Compound; Space group; System; Method; Remark; Result; measured
tetragonal HfO2; -; -; HSE06@PBE; -; theoretical bandgap 6.36 eV; HfO2 (phase not stated): band gap 6.0 eV
Na3Ba3BiP2; P-6, no. 174; sheared by +5.4% between the [0001] and [11-20] axes; HSE06@PBE; -; theoretical bandgap 1.11 eV; -
Mg5Zn3O8; R3m, no. 160; -; DFT-PBEsol; -; formation energy from the elements -2.24 eV per atom; -
SiGe2N4; P2_1/m, no. 11; under biaxial strain of +2% in the (010) plane; PET-OMat-S (machine-learned potential); -; "energy relative to the unstrained structure 12.52 meV per atom; average in-plane stress (σ_xx + σ_yy)/2 (tensile > 0) 8.172 GPa"; -
4H-SiC; P63mc; +3% uniaxial strain along [0001]; DFT-r2SCAN; -; electron band mass 0.34 mₑ; unstrained SiC (4H, P63mc): electron mass 0.36 m_e (conductivity)
NiAg; P4/mmm, no. 123; -; PET-OMat-S (machine-learned potential); -; atomic volume 14.1 Å^3/atom; -
HfRuVN3; I4mm, no. 107; -; DFT (LDA); -; "density of states within about 0.2 eV of the Fermi energy 0.757 states/eV per atom; spin polarisation in the vicinity of the Fermi level 31.39 %; largest on-site spin moment 0.503 μ_B"; -
Hf3ZrC2N2; C2/m, no. 12; under biaxial strain of -2.4% in the (001) plane; DFT-PBE; -; "maximum first-shell bond length around zirconium 2.345 Å; lattice strain Δd/d_0 of the (001) planes 1.320 %"; -
Ta5NbN6; P-6; +2.4% uniaxial strain along [11-20]; LAK; -; atomic volume 11.9 Å^3/atom; -
MoMnNi2; P4/mmm, no. 123; -; DFT-PBE; not the ground state; "density of states within about 0.2 eV of the Fermi energy 0.865 states/eV per atom; spin polarisation in the vicinity of the Fermi level -18.55 %; largest on-site spin moment 3.239 μ_B"; -
ZrNCl; -; two-dimensional (2D) nanosheet, biaxial strain ε_∥ = +2.4%; WC; without LO-TO splitting; ω_max(Γ) 602 cm^-1; -
Mo6PbS8; R-3, no. 148; under biaxial strain of +1.5% in the (0001) plane; DFT-PBEsol; -; lattice strain Δd/d_0 of the (0001) planes -0.689 %; -
WTi2VO8; Pmmm; -; DFT-PBEsol; -; theoretical bandgap 0.00 eV; -
cubic TaAgO3; -; -; DFT-PBEsol; doubtful; formation energy from the elements 0.35 eV per atom; -
PtTe2; -; two-dimensional (2D) nanosheet, uniaxial ε = +0.75% along the shortest lattice translation; DFT-PBE; -; CBM depth below vacuum 4.06 eV; -
Hf3AuZn2; P-3m1; -; LAK; -; density of states within about 0.2 eV of the Fermi energy 0.856 states/eV per atom; -
Hg4SnGeSe8; C2, no. 5; uniaxial ε_[010] = +3.6%, ε_⊥ = 0; DFT-PBE; -; "average distance from each atom to its closest neighbor 2.570 Å; shortest Sn–X distance (X in the first shell) 2.589 Å; maximum first-shell bond length around tin 2.591 Å"; -
ZrGeSi2O8; P2/m; -1% biaxial strain in the (100) plane; PET-OMat-S (machine-learned potential); -; atomic volume 9.6 Å^3/atom; -
WTiNb2O8; Pm; +1% uniaxial strain along [001]; WC; -; theoretical bandgap 0.00 eV; -
Pb5C4Ge; P3m1, no. 156; 2 GPa; DFT-r2SCAN; -; atomic volume 20.5 Å^3/atom; -
BeF2; Fm-3m, no. 225; -; DFT-PBEsol; -; atomic volume 7.7 Å^3/atom; BeF2 (P6222): volume 12.43 Å³/atom (diffraction)
HfZr2N3; Cm; +2.4% uniaxial strain along [001], other dimensions held; DFT-r2SCAN; -; "average distance from each atom to its closest neighbor 2.277 Å; shortest N–X distance (X in the first shell) 2.264 Å; maximum first-shell bond length around nitrogen 2.366 Å"; -
Co3NiGeSi3; Pm; -; revPBE; -; density of states within about 0.2 eV of the Fermi energy 0.547 states/eV per atom; -
Al2SeS; -; two-dimensional (2D) nanosheet, biaxial strain ε_∥ = +0.75%; DFT-PBEsol; -; "energy relative to the unstrained structure 0.760 meV per atom; average in-plane stress σ_2D (+ tensile, − compressive) 0.739 N/m"; -
WMoS2Se2; P-6m2, no. 187; under biaxial strain of -1.5% in the (0001) plane; GFN1-xTB (tight binding); "doubtful: it relaxed to a cell whose proportions differ from the given one's by over 8%; without LO-TO splitting"; ω_max(Γ) 405 cm^-1; -
GaBAsSb; R3m; -; DFT-PBEsol; -; theoretical bandgap 0.51 eV; -
Ga4PAs2Sb; Cm, no. 8; -; DFT-r2SCAN; -; atomic volume 23.5 Å^3/atom; -
LaO; Fm-3m, no. 225; at the lattice parameters of SmO; DFT-PBEsol; -; "average distance from each atom to its closest neighbor 2.472 Å; average distance from the La site to its 6 nearest neighbors 2.472 Å"; -
Ni3Fe; I4/mmm, no. 139; -; DFT-PBE; -; "mass density 8.664 g/cc; average distance from each atom to its closest neighbor 2.505 Å; a-axis lattice constant 3.543 Å; cell parameter along the c axis 7.082 Å; minimum Ni–neighbor distance d_min 2.505 Å"; -
D022 NbAl3; I4/mmm; -; LAK; -; density of states within about 0.2 eV of the Fermi energy 0.109 states/eV per atom; -
CaHfNi4Si4; C2/m, no. 12; -2% [100] uniaxial strain; DFT-PBEsol; -; "a-axis lattice constant 10.03 Å; b-axis lattice constant 3.862 Å; cell parameter along the c axis 7.721 Å; mass density 6.759 g/cc; average distance from each atom to its closest neighbor 2.374 Å; shortest Ni–X distance (X in the first shell) 2.217 Å"; -
Pb5Se3Te2; C2/m; -2.4% biaxial strain in the (0001) plane; DFT-r2SCAN; -; "energy relative to the unstrained structure 8.287 meV per atom; average in-plane stress (σ_xx + σ_yy)/2 (tensile > 0) -1.771 GPa"; -